Calculated properties

Formula  Symmetry  System  Method  Result  expt.
SrAgAl3Ga3  #99  -1.5% equibiaxial strain in (100), other strain components zero  vdW-DF2  density of states within about 0.2 eV of the Fermi level 0.243 states/eV per atom  -
V2B  #140  at a pressure of 5 GPa  DFT-HSE06  calculated band gap 0.00 eV  -
BiCuO2  #166  -  DFT-PBEsol  lowest optical phonon at the zone centre (negative if imaginary) 54.51 cm⁻¹  -
TaCo3  #166  -  DFT-r2SCAN  density 12.73 g/cm³; mean distance to the nearest neighbour 2.466 Å; lattice constant a 5.109 Å; lattice constant c 18.59 Å; mean distance from the Ta site to its 12 nearest neighbours 2.564 Å  a = 5.186, c = 18.87 Å (diffraction); TaCo3 (α, Cu3Au type, Pm-3m): density 12.25 g/cm³ (X-ray density, metastable phase, X-ray diffraction)
SnO  #29  -  DFT (LDA)  hole mass (harmonic mean over directions) 0.988 m_e  -
Au3BrI2  #44  -  HSEsol  electron effective mass 0.21 m_e  -
Fe3C  #167  ↑↑↓  OFR2  calculated band gap 0.00 eV  Fe3C (Pnma): band gap 0 eV (a metal, no gap)
Cu2MgSnS3Se  #9  -  DFT-PBEsol  volume 19.9 Å³/atom  -